An ultrathin sheet of 1T-titanium diselenide (2 layers) was studied in PBE+D3(BJ), where its work function φ equals 5.3 eV.
A sheet of Sn3GeTe3SSe4 was studied in LDA (remark: doubtful), where its work function φ equals 5.2 eV.
Within WC, the (111) palladium surface (13.4 Å film) is found to have a work function φ of 5.4 eV. Experimentally, the (111) surface of Pd (Fm-3m) has a work function of 5.55 eV ((111) face).
the (110) tetragonal Ru2GaAl surface [P4/mmm] (4.2 Å film) was studied in WC, where its work function φ equals 4.7 eV.
the (101) L10 NiFe surface (8.1 Å film) was studied in PBE, where its work function φ equals 4.8 eV.
Within PBEsol, the (110) orthorhombic HfPtSi surface [Pnma] (10.0 Å film) is found to have a work function φ of 4.2 eV.
Within LDA, the (110) cubic AuPdZn2 surface [Fm-3m] (6.6 Å film) is found to have a work function φ of 4.7 eV.
Within PBE, the (10-10) surface of V2AlC MAX phase [P63/mmc] (10.1 Å film) is found to have a work function φ of 3.9 eV.
the (001) α-strontium disilicide surface (4.9 Å film) was studied in r²SCAN, where its work function φ equals 3.3 eV.
The (11-20) surface of AgCrSe2 [R3m] (7.5 Å film) was studied in PBE, where its work function φ equals 4.8 eV.
Within LDA, a bromine-on-sulfur substitution (Br(S)) in a sheet of hafnium disulfide (1 in 24) (remark: doubtful) is found to have a work function φ of 5.3 eV.
The (010) surface of Co4HfZrSi4 [C2/m] (5.5 Å film) was studied in r2SCAN+rVV10, where its work function φ equals 4.6 eV.